First-principles data

| Crystal | Space group | Case | Method | Remark | Result | measured |
|---|---|---|---|---|---|---|
| Zr3Si3N8 | R3 | - | PET-OMAD-S (machine-learned potential) | - | lowest Γ-point phonon frequency excluding acoustic modes (imaginary reported as negative) 116.6 cm^-1 | - |
| HgZnSeTe | R3m | -1% uniaxial strain along [0001] | MACE-MPA-0 (machine-learned potential) | - | lowest Γ-point phonon frequency excluding acoustic modes (imaginary reported as negative) 27.22 cm^-1 | - |
| BaS2 | C2/c | +3% biaxial strain in the (001) plane | DFT-PBEsol | - | lowest Γ-point phonon frequency excluding acoustic modes (imaginary reported as negative) 69.29 cm^-1; average high-frequency dielectric constant 5.240; polarization-averaged long-wavelength refractive index 2.289 | - |
| NiRu3 | P-6m2, #187 | biaxially strained by +3% in the (0001) plane | DFT-PBE | - | lowest Γ-point phonon frequency excluding acoustic modes (imaginary reported as negative) 123.4 cm^-1 | - |
| wurtzite MgO | P63mc | +2.25% biaxial strain in the (0001) plane | DFT-PBEsol | doubtful: it relaxed to a cell whose proportions differ from the given one's by over 8% | lowest Γ-point phonon frequency excluding acoustic modes (imaginary reported as negative) 257.6 cm^-1; average high-frequency dielectric constant 3.031; polarization-averaged long-wavelength refractive index 1.741; birefringence Δn (ne − no) 0.037 | unstrained MgO (Fm-3m): refractive index = 1.7 (approximate); unstrained MgO (rocksalt, Fm-3m): electronic permittivity = 2.95 (single crystal, 295 K, infrared reflectance) |
| sinoite (N2OSi2) | - | +3% biaxial strain parallel to (001), zero out-of-plane strain | MACE-MPA-0 (machine-learned potential) | - | lowest Γ-point phonon frequency excluding acoustic modes (imaginary reported as negative) 181.9 cm^-1 | - |
| beta-tin Si | - | - | DFT-r2SCAN | - | lowest Γ-point phonon frequency excluding acoustic modes (imaginary reported as negative) 131.6 cm^-1 | - |
| Ti2HfMoSi4 | Pmm2 | - | PET-OMat-S (machine-learned potential) | - | lowest Γ-point phonon frequency excluding acoustic modes (imaginary reported as negative) 37.73 cm^-1 | - |
| Ta2O5 | Cmmm | +1% uniaxial strain along [010] | DFT (LDA) | - | lowest Γ-point phonon frequency excluding acoustic modes (imaginary reported as negative) 26.55 cm^-1 | - |
| AlCMoTi | P-3m1, #164 | - | DFT-PBEsol | - | lowest Γ-point phonon frequency excluding acoustic modes (imaginary reported as negative) 94.73 cm^-1 | - |
| SiGe | P1 | at 2.5 GPa | SevenNet-0 (machine-learned potential) | doubtful | lowest Γ-point phonon frequency excluding acoustic modes (imaginary reported as negative) 83.19 cm^-1 | - |
| zinc-blende CSi | - | biaxially strained by +3% in the (001) plane | SCAN | - | lowest Γ-point phonon frequency excluding acoustic modes (imaginary reported as negative) 749.1 cm^-1 | - |
| CuPt-ordered AlAs2Ga | R3m, #160 | -1.5% strain applied along the [0001] axis | DFT-PBE | - | lowest Γ-point phonon frequency excluding acoustic modes (imaginary reported as negative) 63.74 cm^-1 | - |
| Si3Sn | Fmm2, #42 | - | GFN1-xTB (tight binding) | - | lowest Γ-point phonon frequency excluding acoustic modes (imaginary reported as negative) 73.98 cm^-1 | - |
| GaN3Sc2 | Immm, #71 | - | DFT-PBE | - | lowest Γ-point phonon frequency excluding acoustic modes (imaginary reported as negative) 74.52 cm^-1; average high-frequency dielectric constant 9.854; polarization-averaged long-wavelength refractive index 3.139 | - |
| C2NbTa | Cm, #8 | - | PET-OMat-S (machine-learned potential) | - | lowest Γ-point phonon frequency excluding acoustic modes (imaginary reported as negative) 83.33 cm^-1 | - |
| TaW2MoP4 | Cm | - | PET-OMAD-S (machine-learned potential) | - | lowest Γ-point phonon frequency excluding acoustic modes (imaginary reported as negative) 132.5 cm^-1 | - |
| Cd5MgS3Se3 | P3m1, #156 | - | DFT-PBEsol | - | lowest Γ-point phonon frequency excluding acoustic modes (imaginary reported as negative) 22.78 cm^-1 | - |
| Au5Sb | R32, #155 | - | vdW-DF2 | - | lowest Γ-point phonon frequency excluding acoustic modes (imaginary reported as negative) 38.53 cm^-1 | - |
| GaInSeTe | R3m, #160 | biaxially strained by +3% in the (0001) plane | DFT (LDA) | - | lowest Γ-point phonon frequency excluding acoustic modes (imaginary reported as negative) 41.15 cm^-1 | - |
| HfN2OSi | Cc, #9 | - | SevenNet-0+D3(BJ) (machine-learned potential) | - | lowest Γ-point phonon frequency excluding acoustic modes (imaginary reported as negative) 101.0 cm^-1 | - |
| CuAu-ordered AlGaN2 | - | biaxially strained by -2% in the (001) plane | PET-MAD-S 1.6+D3(BJ) (machine-learned potential) | - | lowest Γ-point phonon frequency excluding acoustic modes (imaginary reported as negative) 258.0 cm^-1 | - |
| Zr4O7Te | Pmm2 | - | MACE-MPA-0 (machine-learned potential) | doubtful: it relaxed to a cell whose proportions differ from the given one's by over 8% | lowest Γ-point phonon frequency excluding acoustic modes (imaginary reported as negative) -143.6 cm^-1 | - |
| tetragonal scheelite INaO4 | - | - | DFT-PBE | - | lowest Γ-point phonon frequency excluding acoustic modes (imaginary reported as negative) 83.38 cm^-1; average high-frequency dielectric constant 3.114; polarization-averaged long-wavelength refractive index 1.765 | refractive index = 1.705 (H0_4, tetragonal, at 589 nm, in the basal plane) |
| stannite CuGaS4Zn2 | - | +1.5% strain along [001], no Poisson relaxation | DFT-PBEsol | - | lowest Γ-point phonon frequency excluding acoustic modes (imaginary reported as negative) 89.32 cm^-1 | - |
| AsBrMo | R3m, #160 | - | PBE+D3(BJ) | - | lowest Γ-point phonon frequency excluding acoustic modes (imaginary reported as negative) 144.5 cm^-1 | - |
| B2 AlSc | Pm-3m, #221 | biaxially strained by +4.5% in the (111) plane | DFT-r2SCAN | - | lowest Γ-point phonon frequency excluding acoustic modes (imaginary reported as negative) 238.5 cm^-1 | - |
| GeSe4Sn | P-3m1, #164 | - | DFT (LDA) | - | lowest Γ-point phonon frequency excluding acoustic modes (imaginary reported as negative) 27.76 cm^-1 | - |
| CrCuOS | Pm, #6 | - | DFT-PBEsol | - | lowest Γ-point phonon frequency excluding acoustic modes (imaginary reported as negative) 53.90 cm^-1 | - |
| AsAuLi2 | Fm-3m, #225 | - | r2SCAN+D3(BJ) | - | lowest Γ-point phonon frequency excluding acoustic modes (imaginary reported as negative) 86.57 cm^-1 | - |
| Al5B2P7 | Imm2 | - | PET-OMat-S+D3(BJ) (machine-learned potential) | - | lowest Γ-point phonon frequency excluding acoustic modes (imaginary reported as negative) 87.75 cm^-1 | - |
| 1T-Se2Ti | - | biaxially strained by +1% in the (0001) plane | PBE+D3(BJ) | - | lowest Γ-point phonon frequency excluding acoustic modes (imaginary reported as negative) 140.3 cm^-1 | - |